At the GGA-PBEsol level, a (100)-oriented slab of thorium diantimonide (ThSb₂) (about 9 Å thick) shows a length of lattice vector a of 4.373 Å, a lattice constant b of 8.959 Å, an average distance from each atom to its closest neighbor of 3.067 Å and a height difference Δz between the highest and lowest atoms of 7.664 Å.
According to r²SCAN, N replacing B (N_{B}) (site 1 of 2) in YSc₃B₈ [P6/mmm] (1 in 16) has a length of lattice vector a of 6.305 Å, a unit-cell edge length c of 3.636 Å, an average nearest-neighbor distance at the 3-coordinate dopant site of 1.786 Å and a relative change in volume per atom of -1.928 %.
According to GGA-PBE, germanium (Ge) [R3̄m] (under +2% of biaxial strain in the (111) plane) has a length of lattice vector a of 4.153 Å and a unit-cell edge length c of 9.911 Å.
At the GGA-PBE level, Sb substituting for Si in HfSiC2 [R3m] (under +2.25% of biaxial strain in the (0001) plane (on the ordered crystal's own axes), 1 in 7) shows a length of lattice vector a of 3.384 Å, a unit-cell edge length c of 16.86 Å, an average nearest-neighbor distance at the 4-coordinate dopant site of 2.233 Å and a relative change in volume per atom of 1.594 %.
At the GGA-PBEsol level, MgCd2ZnO4 [P3m1] shows a length of lattice vector a of 3.396 Å, a unit-cell edge length c of 11.21 Å, a crystal density of 5.612 g/cm3, an average distance from each atom to its closest neighbor of 2.041 Å and a shortest interatomic distance d_min of 1.945 Å.
According to rev-vdW-DF2, CoC₂N₂S₂ [C2/m] has a length of lattice vector a of 10.21 Å, a lattice constant b of 3.567 Å, a unit-cell edge length c of 5.925 Å, a crystal density of 2.818 g/cm3, an average distance from each atom to its closest neighbor of 1.406 Å and a conventional-cell β of 107.1 °. As measured, it has a = 10.612, b = 3.709, c = 6.14 Å (1.5 K, neutron powder diffraction, on the paper's own axes) and a density of 1.955 g/cm³.
According to GGA-PBEsol, TaTi₂Si₃C₆ [P3m1] has a length of lattice vector a of 3.186 Å and a unit-cell edge length c of 16.02 Å.
According to rev-vdW-DF2, MoCrS₂Se₂ [P3m1] has a length of lattice vector a of 3.183 Å and a unit-cell edge length c of 12.64 Å.
According to r²SCAN, calcium cyanamide (CaCN₂) [R3̄m] has a length of lattice vector a of 3.682 Å and a unit-cell edge length c of 14.80 Å. When it is measured, a = 3.701, c = 14.714 Å (diffraction).
According to GGA-PBEsol, N replacing C (N_{C}) (next to 6 Nb) in ZrNb₃C₄ [R3̄m] (1 in 16) has a length of lattice vector a of 3.181 Å, a unit-cell edge length c of 31.15 Å, an average nearest-neighbor distance at the 6-coordinate dopant site of 2.270 Å and a relative change in volume per atom of -0.189 %.
According to GGA-PBEsol, vanadyl phosphate (VPO₅) [C2/m] has a length of lattice vector a of 8.889 Å, a lattice constant b of 6.203 Å and a unit-cell edge length c of 6.202 Å.
At the rev-vdW-DF2 level, Zn₃GeO₄ [R3m] shows a length of lattice vector a of 3.369 Å and a unit-cell edge length c of 30.69 Å.
At the GGA-PBE level, N replacing O (N_{O}) in Li₂PdO₂ [Immm] (4.17% N) shows a length of lattice vector a of 3.024 Å, a lattice constant b of 3.799 Å, a unit-cell edge length c of 9.287 Å, an average nearest-neighbor distance at the 6-coordinate dopant site of 2.059 Å and a relative change in volume per atom of 0.362 %.
According to GGA-PBE, Ga substituting for Si in Ge6Si [C2/m] (16.7% Ga) has a length of lattice vector a of 17.62 Å, a lattice constant b of 4.040 Å, a unit-cell edge length c of 9.907 Å, an average nearest-neighbor distance at the 4-coordinate dopant site of 2.463 Å and a relative change in volume per atom of 0.280 %.
According to GGA-PBEsol, ordered Zn₀.₈Cd₀.₂S [I4̄m2] has a length of lattice vector a of 3.844 Å and a unit-cell edge length c of 27.46 Å.
At the GGA-PBE level, Co substituting for Cu in CuAg3Cl4 [P-43m] (1 in 4) shows a length of lattice vector a of 5.898 Å, an average nearest-neighbor distance at the 4-coordinate dopant site of 2.316 Å and a relative change in volume per atom of 0.508 %.
According to GGA-PBEsol, Mo replacing Nb (Mo_{Nb}) in CuNbO₃ [R3̄c] (1 in 8) has a length of lattice vector a of 5.138 Å, a unit-cell edge length c of 14.25 Å, an average nearest-neighbor distance at the 6-coordinate dopant site of 1.963 Å and a relative change in volume per atom of -0.508 %.
According to GGA-PBE, B replacing C (B_{C}) (4-fold site) in WSiC₂ [P6₃mc] (1 in 16) has a length of lattice vector a of 3.117 Å, a unit-cell edge length c of 11.29 Å, an average nearest-neighbor distance at the 4-coordinate dopant site of 2.103 Å and a relative change in volume per atom of 0.727 %.
At the PBE+D3(BJ) level, As replacing Se (As_{Se}) (site 1 of 2) in 3R-molybdenum diselenide [R3m] (under -0.75% of biaxial strain in the (0001) plane, 1 in 24) shows a length of lattice vector a of 3.259 Å, a unit-cell edge length c of 18.72 Å, an average nearest-neighbor distance at the 3-coordinate dopant site of 2.535 Å and a relative change in volume per atom of -1.851 %.
At the PBE+D3(BJ) level, Bi substituting for W (next to 6 Se) in W2SSe3 [P3m1] (12.5% Bi) shows a length of lattice vector a of 3.336 Å, a unit-cell edge length c of 12.54 Å, an average nearest-neighbor distance at the 6-coordinate dopant site of 2.755 Å and a relative change in volume per atom of 4.792 %.
At the GGA-PBEsol level, ordered Mg₀.₅Zn₀.₅O [Cm] shows a length of lattice vector a of 16.87 Å, a lattice constant b of 3.268 Å and a unit-cell edge length c of 5.165 Å.
At the GGA-PBEsol level, ordered Mg₀.₂Cd₀.₈Se [I4̄m2] shows a length of lattice vector a of 4.293 Å, a unit-cell edge length c of 30.16 Å, a crystal density of 5.191 g/cm3, an average distance from each atom to its closest neighbor of 2.617 Å and a shortest interatomic distance d_min of 2.574 Å.
At the GGA-PBE level, Br substituting for S in a sheet of WSSe (1 in 12) shows a length of lattice vector a of 3.265 Å, a height difference Δz between the highest and lowest atoms of 3.520 Å, an average nearest-neighbor distance at the 3-coordinate dopant site of 2.657 Å and a ΔA_atom/A_atom of 0.774 %.
According to GGA-PBE, Mg₂Cd₂Se₃Te [P3m1] has a length of lattice vector a of 4.405 Å, a unit-cell edge length c of 14.31 Å, a crystal density of 4.405 g/cm3, an average distance from each atom to its closest neighbor of 2.651 Å and a shortest interatomic distance d_min of 2.592 Å.
At the GGA-PBEsol level, As replacing Ge (As_{Ge}) (next to 1 C) in Ge₃Si₂C [Cm] (1 in 18) shows a length of lattice vector a of 12.19 Å, a lattice constant b of 3.656 Å, a unit-cell edge length c of 5.192 Å, a mean distance between the dopant and the closest atom of 2.013 Å and a relative change in volume per atom of 0.239 %.
At the GGA-PBEsol level, Ga replacing Zn (Ga_{Zn}) (site 5 of 6) in Zn₃SeTe₂ [Cm] (5.56% Ga) shows a length of lattice vector a of 15.53 Å, a lattice constant b of 4.212 Å, a unit-cell edge length c of 10.01 Å, an average nearest-neighbor distance at the 4-coordinate dopant site of 2.655 Å and a relative change in volume per atom of 0.944 %.
At the GGA-PBE level, β-LiAg [Pm3̄m] shows a length of lattice vector a of 3.176 Å, a crystal density of 5.949 g/cm3, an average distance from each atom to its closest neighbor of 2.751 Å and a shortest interatomic distance d_min of 2.751 Å. As measured, it has a = 3.174 Å (cubic) and a density of 5.99 g/cm³ (CsCl type).
According to r²SCAN, Al substituting for Ca in CaMgF4 [I41md] (1 in 4) has a length of lattice vector a of 6.783 Å, a unit-cell edge length c of 6.699 Å, an average nearest-neighbor distance at the 6-coordinate dopant site of 1.841 Å and a relative change in volume per atom of -3.121 %.
At the GGA-PBEsol level, ordered Hf₀.₅Zr₀.₅N [P6̄m2] shows a length of lattice vector a of 3.142 Å and a unit-cell edge length c of 5.414 Å.
At the r²SCAN level, Br substituting for Te (next to 1 Ag, 1 Al and 2 Cd) in AgCd2AlTe4 [Pmm2] (1 in 16) shows a length of lattice vector a of 4.649 Å, a lattice constant b of 9.134 Å, a unit-cell edge length c of 6.330 Å, an average nearest-neighbor distance at the 4-coordinate dopant site of 3.134 Å and a relative change in volume per atom of 1.170 %.
According to PBE+D3(BJ), TeCrO6 [Pm] has a length of lattice vector a of 3.868 Å, a lattice constant b of 6.133 Å, a unit-cell edge length c of 5.236 Å, a crystal density of 3.951 g/cm3, an average distance from each atom to its closest neighbor of 1.725 Å and a conventional-cell β of 111.2 °.
At the GGA-PBE level, Cd₈SSe₄Te₃ [P3m1] shows a length of lattice vector a of 4.473 Å and a unit-cell edge length c of 29.25 Å.